First-principles data

| formula | space group | case | lab value | theory | volume [Å^3/atom] |
|---|---|---|---|---|---|
| Cd2SSe | P-4m2 | -2% uniaxial strain along [100] | - | DFT-PBEsol | 26.0 |
| MnZn3 | P4/mmm | +1.5% biaxial strain in the (100) plane | unstrained MnZn3 (Pm-3m): volume = 14.38 Å³/atom (diffraction) | PET-OMat-S (machine-learned potential) | 13.1 |
| cubic BaCl2 | Fm-3m | - | volume = 32.95 Å³/atom (diffraction) | DFT-PBE | 33.4 |
| Ni₄ZnO₅ | Immm, orthorhombic | (001)-plane biaxial strain: +3% | - | DFT-PBE | 9.9 |
| Na3Cl2Br | P-6m2 | +1.5% biaxial strain in the (0001) plane | - | DFT-PBEsol | 24.2 |
| Co₄Hf₄Si₇ | I4/mmm, tetragonal | (001)-plane biaxial strain: -3% | - | DFT-r2SCAN | 13.0 |
| Ti2Mo3Ni | P3m1 | at 5 GPa | - | EAM (force field) | 15.7 |
| Be₂Cd₂SeTe₃ | R3m, rhombohedral | - | - | DFT-PBE | 27.6 |